ZnSO4 in Pmn21 / DFT-r2SCAN / volume per atom: 11 Å3/atom [observed: ZnSO4 (Pnma): volume 11.55 Å³/atom (diffraction)]
La3CuAl3 in C2/m / DFT-r2SCAN / stiffness coefficient c46: 0.0 GPa
CeHICl in #164 / r2SCAN+rVV10 / mn* parallel to the (001) plane: 48 m₀
Fe2NiInN in P4/mmm / DFT-r2SCAN / magnetization M: 0.0 μB/atom
NiCO3 in #167 / r2SCAN+U / pressure coefficient of the band gap dE_g/dP: 17.0 meV/GPa / calculated derivative of the band gap with respect to ln V: -2.37 eV / calculated direct band gap deformation potential ∂Eg,dir/∂ln V: -2.74 eV / logarithmic derivative of the magnetic moment with respect to volume: 0.04 / bulk modulus −V(∂P/∂V): 139 GPa [observed: bulk modulus 131 GPa]
Tl3Ba2NpS6 in #12 / r2SCAN+rVV10 / maximum spin moment within an atomic sphere: 2.39 μ_B
ZrPd4Pt in #65 / DFT-r2SCAN / Drude plasma energy ħΩ_p: 4.25 eV / r.m.s. Fermi speed: 5.31 ×10⁵ m/s / ρ0 × λ: 15.5 ×10⁻¹⁶ Ω m² / minimum plasma energy ħω_p: 3.95 eV / largest principal plasma frequency: 4.45 eV / resistivity–mean free path product along the best axis: 14.5 ×10⁻¹⁶ Ω m²
C8H5Br3FNO in #2 / r2SCAN+rVV10 shifted to the HSE06 gap / direct absorption onset at α = 1 μm⁻¹: 3.71 eV / calculated onset energy in excess of the band gap Eg: 0.05 eV / direct absorption onset at α = 10 μm⁻¹: 4.25 eV / direct-transition absorption coefficient α(589 nm): 0.00 per μm / maximum theoretical PV efficiency for a 0.5-micrometer-thick absorber (direct absorption only): 0.5 %
Ba2Pt4AgSn3 in #115 / DFT-r2SCAN / imaginary part of the interband dielectric function at 0.5 eV: 65 / imaginary part of the interband dielectric function at 0.75 eV: 38 / imaginary part of the interband dielectric function at 1 eV: 27 / imaginary part of the interband dielectric function at 1.25 eV: 18 / imaginary part of the interband dielectric function at 1.5 eV: 15 / imaginary part of the interband dielectric function at 2 eV: 14
YRhSb in Pnma / DFT-r2SCAN / electric field gradient Vzz at Y: 1.23 ×10²¹ V/m² / EFG asymmetry parameter η at the Y site: 0.98 / electric field gradient Vzz at Rh: 4.26 ×10²¹ V/m² / EFG asymmetry parameter η at the Rh site: 0.53 / electric field gradient Vzz at Sb: 7.93 ×10²¹ V/m² / EFG asymmetry parameter η at the Sb site: 0.18
La7Rh3 in #186 / DFT-r2SCAN / Drude plasma energy ħΩ_p: 1.89 eV / r.m.s. Fermi speed: 1.99 ×10⁵ m/s / ρ0 × λ: 29.7 ×10⁻¹⁶ Ω m² / minimum plasma energy ħω_p: 1.72 eV / largest principal plasma frequency: 2.19 eV / resistivity–mean free path product along the best axis: 22.2 ×10⁻¹⁶ Ω m²
NiRe2O8 in C2/m / r2SCAN+U+rVV10 / stiffness coefficient c46: -16.7 GPa
Sr2PdAlO6 in #166 / DFT-r2SCAN / ⟨V_Bader⟩(Sr): 16.1 Å3 / ⟨V_Bader⟩(Pd): 10.1 Å3 / ⟨V_Bader⟩(Al): 3.1 Å3 / ⟨V_Bader⟩(O): 12.7 Å3
NbVO4 in #12 / r2SCAN+U shifted to the HSE06 gap / refractive index in the long-wavelength limit: 2.14 / electronic contribution to the dielectric constant: 4.59 / refractive index n (λ = 589 nm): 2.23 / double refraction at long wavelengths: 0.113 / Δn at 589 nm: 0.136 / Abbe's number: 15
SrCaLa2Te4 in #10 / r2SCAN+rVV10 / λ_dip (reflectance): 600 nm / R at the reflectance dip: 12 %
Zr6Co2Ni in #71 / DFT-r2SCAN / shortest Zr–Co distance: 2.49 angstrom / shortest Zr–Ni distance: 2.70 angstrom